Experiment gives CsSnCl3 (P21/c) an optical gap of 3.33 eV (at room temperature, by UV-visible absorption spectroscopy, on a powder). With DD-r2SCANH with spin-orbit coupling, we obtain for monoclinic cesium tin chloride a calculated band gap of 4.75 eV.